Simulation summary

Within GGA-PBEsol, CdSbTe2Cl (No. 12) is found to have a transverse speed of sound in a polycrystal of 1.484 km/s and an elastic Debye temperature of 158.4 K. Within PET-MAD-S 1.6 (machine-learned potential), silicon (No. 221) ((001) biaxial strain, ε = +2.25%) is found to have a volume of 16.3 Å³/atom. As measured, unstrained Si (Fd-3m) has a volume of 20.02 Å³/atom (298 K, diffraction).